First-principles data

When K2ThSnSeS3 (space group Pm) is calculated with PBEsol, the volume is 28.1 Å³ per atom.

When TiCoGe (space group P-6m2) is calculated with HSEsol, the volume is 13.3 Å³ per atom.

We ran r2SCAN on NaIrTe2 (space group P6_3/mmc) and found that its volume is 26.1 Å³ per atom.

When ordered Hg0.5Zn0.5O (space group C222) is calculated with PBEsol, the volume is 14.3 Å³ per atom.

When TaTi4CN4 (space group P3m1) is calculated with PBEsol, the volume is 10.0 Å³ per atom.

When Co4In3Ge (space group Pmmm) is calculated with PBEsol, the volume is 14.0 Å³ per atom.

When AgF (silver(I) fluoride) (space group P6_3/mmc) is calculated with vdW-DF3-opt1, the volume is 13.8 Å³ per atom. Experimentally, AgF (Fm-3m) has a volume of 14.89 Å³/atom (diffraction).

When LiNbO3-type ZnTiO3 (space group R3c) (+1.6% uniaxial strain along [1-100]) is calculated with rigid-ion Morse (force field), the volume is 10.2 Å³ per atom.